formula; symmetry; system; functional; remark; result; experiment
LaNiGa2; Cmmm; -; DFT (PBEsol); -; DOS within ~0.2 eV of EF 0.719 states/eV per atom; -
Ga3P2As; P3m1; -; GW (G₀W₀@PBE); -; theoretical direct band gap 1.809 eV; -
NaLiCu2O4; P-1; -; PBE+D3(BJ); -; electron effective mass m* 0.83 mₑ; -
WMoSe4; -; sheet, -1% biaxial strain in its plane; PET-MAD-S 1.6 (machine-learned potential); -; softest optical mode frequency at q = 0 (negative if unstable) 104.0 cm⁻¹; -
Sn2GeSeTe2; P-3m1; +1.6% biaxial strain in the (0001) plane; DFT (PBEsol); -; half-trace of the in-plane stress tensor (compression negative) 0.827 GPa; -
CoAg2Cu; P2/m; -; DFT (PBEsol); -; average volume per atom 14 A^3/atom; -
ScCu2InO4; P2/m; -0.5% biaxial strain in the (001) plane; revPBE; -; "E_strained − E_unstrained 0.407 meV/atom; half-trace of the in-plane stress tensor (compression negative) -0.927 GPa"; -
Si; C2/m; -; DFT (PBEsol); -; softest optical mode frequency at q = 0 (negative if unstable) 66.63 cm⁻¹; -
K2B2VO6; R-3m; -; DFT (r2SCAN); -; net magnetic moment μ 0.1 Bohr magnetons per atom; -
AuNiB; Pmn21; -; WC; without LO-TO splitting; highest optical phonon frequency at Γ 590 cm⁻¹; -
SiGe; Imm2; -; DFT (PBE); -; longest Si–neighbour distance in the first coordination sphere 2.442 Å; -
CaCu5-type LaCo5; P6/mmm; -2% biaxial strain in the (0001) plane; DFT (PBE); -; average volume per atom 14 A^3/atom; unstrained LaCo5 (P6/mmm): volume 14.96 Å³/atom (diffraction)